- orthorhombic TaMoRuPt (Pmmm): PBEsol near-Fermi-level density of states (DOS, window half-width ≈ 0.2 eV) 0.730 states/eV per atom, mean Fermi speed 5.698 10⁵ m/s, modulus of rigidity (Hill average) 138.9 GPa, isotropic Young's modulus in the Voigt–Reuss–Hill (VRH) scheme 359.6 GPa, Poisson's ratio (Hill) 0.294, longitudinal wave velocity of the polycrystalline aggregate 5.501 km/s
- trigonal ZrSb2O6F2 (P-3m1): SevenNet-0+D3(BJ) (machine-learned potential) K0 48 GPa
- trigonal CsTiO6Cl (P312), +2.4% biaxial strain in the (0001) plane: r2SCAN+D3(BJ)-ATM ε(0) 13.5
- tetragonal Zn3Ir (I4/mmm): PET-OMAD-S (machine-learned potential) minimum optical phonon frequency ω_min at the Γ point (imaginary modes negative) 102.0 cm^-1
- AgTi4 (I4/mmm): PET-OMat-S (machine-learned potential) cell volume per atom 17.3 Å3/atom
- ZnS (Pmmn): PBEsol (remark: without LO-TO splitting) highest phonon wavenumber at q = 0 (without LO–TO splitting) 374 cm^-1; vs experiment: ZnS (F-43m): highest zone-centre phonon 277 cm⁻¹ (Raman scattering at room temperature)
- orthorhombic CsLiTe (Pnma): PBEsol minimum optical phonon frequency ω_min at the Γ point (imaginary modes negative) 27.98 cm^-1, average ε∞ 4.223, directionally averaged long-wavelength refractive index 2.055
- monoclinic MgCdVO4 (Cm): HSE12 (remark: doubtful) CBM effective mass 1.38 m₀